DFT results

SbSeI (space group Pnma); AM05 (remark: it relaxed far from the starting structure); unit-cell edge length a: 8.786 Å; lattice constant b: 4.107 Å; lattice parameter c: 11.563 Å [experiment: a = 8.708, b = 4.131, c = 10.422 Å (on the paper's own axes)]
α-MnMoO4; r²SCAN0 (remark: in its own antiferromagnetic order); total magnetic moment per atom: 0.00 μB per atom
Eu (space group Im-3m, #229); PBE; longitudinal wave velocity v_l: 2.08 km s⁻¹; shear sound velocity: 1.20 km s⁻¹; characteristic Debye temperature Θ: 106 K [experiment: Eu (bcc, Im-3m): Debye temperature 127 K]
C6CrO6 (space group Pnma, #62); revTPSS (remark: it relaxed far from the starting structure); unit-cell edge length a: 13.503 Å; lattice constant b: 12.315 Å; lattice parameter c: 7.212 Å [experiment: a = 11.474, b = 10.894, c = 6.189 Å (11 K, diffraction, on the paper's own axes)]
CoBr2 (space group P-3m1); r2SCAN; effective isotropic shear modulus μ: 9.23 GPa; isotropic Young's modulus: 24.0 GPa; ν_iso: 0.300; elastic stiffness c11: 67.8 GPa; elastic stiffness c12: 24.9 GPa; elastic stiffness c13: 3.7 GPa
MgSe4SnSr (space group Fdd2, #43); HSE06; unit-cell edge length a: 21.941 Å; lattice constant b: 22.186 Å; lattice parameter c: 13.473 Å [experiment: a = 21.76, b = 21.858, c = 13.406 Å (293 K, diffraction, on the paper's own axes)]
F12H24N6O12S3Sb4 (space group P3, #143); HSE06+D3; ΔH_f: -1.31 eV/atom
CsCl-type CsI (space group Pm-3m, #221); revPBE; unit-cell edge length a: 4.827 Å [experiment: a = 4.57 Å (CsCl type, 298 K)]
defect chalcopyrite CdIn2Te4; HSE06+D3; calculated band gap E_g: 1.72 eV [experiment: band gap 1.26 eV]
δ-CsI3Pb, using the r2SCAN-rVV10 relaxed structure; DD-r²SCANH with spin-orbit coupling; calculated direct band gap: 3.24 eV
CdCsTe3Tm (space group Cmcm, #63); optB88-vdW; unit-cell edge length a: 4.479 Å; lattice constant b: 16.765 Å; lattice parameter c: 11.753 Å [experiment: a = 4.457, b = 16.824, c = 11.696 Å (293 K, diffraction, on the paper's own axes)]
CoPS3 (space group C2/m, #12); optB88-vdW (remark: in its own antiferromagnetic order); total magnetic moment per atom: 0.00 μB per atom
1T-CrTe2 (space group P-3m1); rev-vdW-DF2; longitudinal wave velocity v_l: 3.16 km s⁻¹; shear sound velocity: 1.71 km s⁻¹; characteristic Debye temperature Θ: 190 K
Ba3P4S16Tb2 (space group Pbcn, #60); HSE06+D3; ΔH_f: -1.40 eV/atom
Heusler MnRu2Si (space group Fm-3m, #225); revPBE; ΔH_f: -0.46 eV/atom
NaBH4 (space group P42/nmc); PBE0; mean atomic volume: 9.1 Å³/atom
orthorhombic CrO3Sm; r²SCAN0; mean atomic volume: 11.2 Å³/atom [experiment: CrO3Sm (Pm-3m): volume 11.50 Å³/atom (diffraction)]
CrS (space group C2/c); MS2; unit-cell edge length a: 3.852 Å; lattice constant b: 5.867 Å; lattice parameter c: 6.005 Å; β: 101.58 degrees
γ-CuI (space group F-43m, #216); r²SCAN0; mean atomic volume: 27.8 Å³/atom [experiment: volume 27.74 Å³/atom (diffraction)]
defect chalcopyrite CdGa2S4 (space group I-4); BLYP; ΔH_f: -0.72 eV/atom
BeI2 (space group I41/acd); PBE+D3; ΔH_f: -0.51 eV/atom [experiment: BeI2 (phase not stated): formation enthalpy -188.7 kJ/mol, or -0.6519 eV/atom (298 K)]
L12 AuCu3 (space group Pm-3m, #221); vdW-DF-cx; mean atomic volume: 12.9 Å³/atom [experiment: volume 13.08 Å³/atom (diffraction)]
Cr2O4Zn (space group Fd-3m, #227), geometry optimized at the r²SCAN+U level; r²SCAN+U with independent particles and HSE06's gap, where absorption reaches 1 per μm; calculated E_g,opt: 4.97 eV
BaMnO3 (space group P6_3mc, #186); PBE0; ΔH_f: -2.33 eV/atom